| Compound | Space group | Case | Method | Remark | Result | expt. |
|---|---|---|---|---|---|---|
| wolframite-type nickel(II) tungstate | - | +1.5% (010) biaxial strain | LDA+U | not the ground state | largest spin moment on one atom 1.778 μB | NiWO4 (P2/c): ordered moment = 2.25 μB (for Ni, by neutron diffraction, on a single crystal) |
| rhombohedral LiNi | No. 166 | - | HSE06 | doubtful | density of states within about 0.2 eV of the Fermi level 0.297 states/eV per atom | - |
| Hg2GePbBi4 | I-4 | - | PBEsol | - | formation energy 0.20 eV per atom | - |
| Sc2TiGeC | P4/mmm | - | r2SCAN | - | formation energy -0.79 eV per atom | - |
| Mg2SiO4 | P-3m1 | - | r2SCAN | - | volume 10.4 Å³ per atom | Mg2SiO4 (Pnma): volume = 10.34 Å³/atom (296 K, diffraction) |
| tetragonal LaCuOS (lanthanum copper oxysulfide) | No. 129 | - | PBEsol | - | volume 16.2 Å³ per atom | volume = 17.00 Å³/atom (diffraction) |
| monoclinic Zn₂Ge₂P₃Sb | No. 5 | - | LDA | - | mean electron effective mass 0.07 electron masses | - |
| tetragonal Sr₂MnO₂Cl₂ | No. 139 | - | optB86b-vdW | - | density of states within about 0.2 eV of the Fermi level 0.309 states/eV per atom; spin polarisation near the Fermi level -75.59 %; largest spin moment on one atom 4.070 μB | - |